Simulation summary

Compound, Symmetry, Method, Calculated direct band gap [eV], expt.
AgAlTe2, I-42d, MN12-SX, 2.130, band gap = 2.35 eV